Computed values

| Crystal | Space group | Case | experiment | Functional | Remark | Result |
|---|---|---|---|---|---|---|
| Ti-Ni-Be compound Ti2Ni3Be | P63/mmc, No. 194 | (11-20) face | - | DFT (r2SCAN) | - | specific surface energy 2.49 J/m² |
| stillwellite-type BaBAsO5 (01-12) | - | - | - | r2SCAN+rVV10 | - | specific surface energy 0.84 J/m² |
| Ag2 Ba1 Ge1 S4 | I-42m, No. 121 | - | band gap = 2.02 eV (tetragonal) | r2SCAN+rVV10 | - | theoretical energy band gap 0.99 eV |
| Ca-Ni-Sn compound CaNi4Sn2 | I4/mcm, No. 140 | - | - | r2SCAN+rVV10 | - | mean atomic volume 16.1 Å^3/atom |
| Ho-Rh-In compound HoRhIn | P-62m, No. 189 | (11-21) face | - | DFT (r2SCAN) | on the RhIn side of (11−21), with the saddle 0.78 eV below the gas | energy barrier for dissociating gaseous H2O on the surface (r²SCAN) 0.00 eV |
| calcium beryllium oxide (CaBeO2) | P3121, No. 152 | - | - | a hybrid's calculation of manganese's light (HSE06 ΔSCF on r2SCAN+U's structure, scaled to measurement) | - | Mn²⁺ emission energy 2.242 eV |
| Ag15 Al16 Na1 S24 Se8 | P1, No. 1 | - | - | r2SCANh | - | theoretical band gap with SOC 2.98 eV; density 4.08 g/cc; energy above the convex hull of competing phases 6 meV per atom |
| C1 Co6 N1 Zn2 | P4/mmm, No. 123 | - | - | DFT (r2SCAN) | the magnetic order is undecided | largest site-resolved magnetic moment 1.17 μ_B; magnetisation μ0M 0.73 T; Fermi-level spin polarization magnitude 52 %; ferromagnetic stabilization energy relative to the lowest competing magnetic order 0.0 meV per magnetic atom |